{"formula": "coloradoite (mercury telluride)", "case": "under 1 GPa", "experiment": "HgTe (F-43m) at ambient pressure: density 8.079 g/cm³ (single crystal, 290 K); HgTe (zincblende, F-43m) at ambient pressure: a = 6.43 Å (298 K)", "xc": "PBE", "lattice constant a [Å]": 6.585, "density [g/cm³]": 7.634, "mean distance to the nearest neighbour [Å]": 2.851, "shortest distance from Hg to its first shell of neighbours [Å]": 2.851, "longest distance from Hg to its first shell of neighbours [Å]": 2.851, "change in volume [%]": -2.648}
{"formula": "InO3Sc", "sg": "Cm", "xc": "r2SCAN", "electron effective mass [electron masses]": 0.35}
{"formula": "CN2TaV2", "sg": "Amm2", "case": "(001) biaxial strain, ε = -2.4%", "xc": "r²SCAN+rVV10", "density of states within about 0.2 eV of the Fermi level [states/eV per atom]": 0.559}
{"formula": "zinc silicon nitride (ZnSiN2)", "sg": "P-6m2", "xc": "PBEsol", "density of states within about 0.2 eV of the Fermi level [states/eV per atom]": 0.270, "mean Fermi velocity [10⁵ m/s]": 5.260}
{"formula": "MnO12Re2Sr4", "sg": "R3m", "xc": "PBE+U", "formation energy [eV per atom]": -2.66}
{"formula": "NaSb", "sg": "P2_1/c", "experiment": "volume 29.80 Å³/atom (diffraction)", "xc": "PET-MAD-S 1.6+D3(BJ) (machine-learned potential)", "volume [Å³ per atom]": 28.4}
{"formula": "Hf2Ni3Si4", "sg": "Cmce", "case": "(001) biaxial strain, ε = +3%", "xc": "MACE-MPA-0 (machine-learned potential)", "energy relative to the unstrained cell [meV/atom]": 22.49, "mean in-plane stress, positive in tension [GPa]": 8.380}
{"formula": "C2SiV", "sg": "P6_3mc", "case": "uniaxial strain ε = -0.75% along [1-100]", "xc": "PBEsol", "volume [Å³ per atom]": 10.8}